According to r2SCAN+rVV10, F6GeLi2 [No. 162] has a volume of 11.0 Å³/atom. When F6GeLi2 (P321) is measured, the volume is 10.48 Å³/atom (diffraction).
At the r2SCAN level, Ba2NiO6Tc [No. 225] shows a crystallographic density Dx of 6.79 g/cm³, a ΔE vs. competing phases of -17 meV atom⁻¹, a cohesive energy per atom of 5.43 eV per atom and a Fermi-level density of states of 0.48 per eV per atom.
According to r2SCAN, AgAuTe4Tl2 [No. 82] has a total magnetic moment per atom of 0.00 μB/atom.
According to r2SCAN, on the structure from r2SCANh, of the electrons alone, at long wavelengths, AlBeS4Sc [No. 62] has a refractive index from the r2SCAN meta-GGA of 2.366 and an optical birefringence from the r2SCAN functional of 0.108.
At the r2SCAN level, CdLi2Mn4P4 [No. 25] shows a volume of 18.6 Å³/atom.
At the r2SCAN level, AlLiSn2Yb2 [No. 187] shows a volume of 23.2 Å³/atom.
According to PBE, Cs2HfTe3 [No. 74] (spin polarization neglected) has a crystallographic density Dx of 5.31 g/cm³, a cohesive energy per atom of 3.53 eV per atom and a Fermi-level density of states of 0.07 per eV per atom.
According to r2SCAN, Ba2O4V [No. 139] has a volume of 15.2 Å³/atom.
According to PBEsol+DMFT at 600 K, Na2FeO3 [C2] (double counting: following, kelvin: 600) has a relative spectral weight of the magnetic ions at the poorer edge of that gap of 4 %.
According to r2SCAN, F2Pd [No. 60] has a crystallographic density Dx of 5.81 g/cm³, a ΔE vs. competing phases of 11 meV atom⁻¹ and a cohesive energy per atom of 3.36 eV per atom. As measured, F2Pd (phase not stated) has a density of 5.76 g/cm³ and a cohesive energy of 3.46 eV per atom (heats of formation).
At the r2SCAN level, Co4NiRu [No. 174] shows a crystallographic density Dx of 9.70 g/cm³, a ΔE vs. competing phases of 106 meV atom⁻¹, a cohesive energy per atom of 4.88 eV per atom and a Fermi-level density of states of 1.04 per eV per atom.
At the r2SCAN level, CuGeMn [No. 160] shows a shear modulus G of 35 GPa and a Young's modulus (Y) of 95 GPa.
At the HSE06 level, CsLaZnTe3 [Cmcm] shows a calculated band gap Eg of 2.32 eV. Measurements on it find a band gap of 2.12 eV (orthorhombic, approximate).
At the r2SCAN level, CsCl-type InYb shows a crystallographic density Dx of 8.91 g/cm³, a ΔE vs. competing phases of -87 meV atom⁻¹, a cohesive energy per atom of 2.83 eV per atom and a Fermi-level density of states of 0.77 per eV per atom.
At the r2SCAN level, schafarzikite-type NiO4Sb2 shows a volume of 15.0 Å³/atom. As measured, NiO4Sb2 (P42/mbc) has a volume of 14.79 Å³/atom (diffraction).
According to HSE06, Cs2CaNiF6 [Fm-3m] has a calculated band gap Eg of 6.58 eV.
According to r2SCAN+rVV10, FeGe2Mn5 [No. 115] has a volume of 12.8 Å³/atom.
At the r2SCAN level, NNbZr [No. 129] shows a volume of 14.5 Å³/atom.
According to r2SCAN+D3, α-BrNTi has a volume of 18.2 Å³/atom. Experiment gives it a volume of 18.26 Å³/atom (diffraction).
According to r2SCAN, Ca3HgTl [P42/mnm] has a ΔHf of -0.47 eV per atom.
At the r2SCAN level, CaLuP2Pt2 [No. 194] shows a volume of 19.1 Å³/atom.
At the PBEsol level, BeNiSi [No. 164] shows a calculated band gap Eg of 0.00 eV.
According to r2SCAN, LuMnSi2 [No. 141] has a B0 of 127 GPa.
At the r2SCAN level, BaK2O7Ta2 [No. 107] shows a volume of 14.4 Å³/atom.
According to r2SCAN+U, averaged at 300 K, rhombohedral La2MnNiO6 [No. 148] has a mean hole effective mass mh* of 0.93 m0.
At the r2SCAN+rVV10 level, CsInCrSe3 [Cmcm] shows a calculated band gap Eg of 1.21 eV.
According to r2SCAN, BBrO [No. 87] has a volume of 21.7 Å³/atom.
According to r2SCAN+rVV10, Br2CrF2 [No. 65] has a site magnetic moment (max.) of 2.39 Bohr magnetons, a μ_0M_s of 0.00 T and an E(lowest non-FM order) − E(FM) of -14 meV per magnetic atom.
According to r2SCAN+U, with Eu²⁺ and U = 5 eV, AlEu2InS5 [No. 8] has an energy position of the first unoccupied 4f state from r²SCAN+U of 10.8 eV and an uppermost filled 4f level position calculated with r2SCAN + Hubbard U of 0.7 eV.
According to r2SCAN, GaNaNi3O5 [No. 10] has a total magnetic moment per atom of 0.00 μB/atom.
At the r2SCAN level, Ge4Lu3 [No. 63] shows a calculated band gap Eg of 0.00 eV.
According to derived from r2SCAN and from the RPA on formation and cohesion (on PBE's orbitals), rock-salt ScS [Fm-3m] has a formation energy correction (RPA) of 0.07 eV per atom.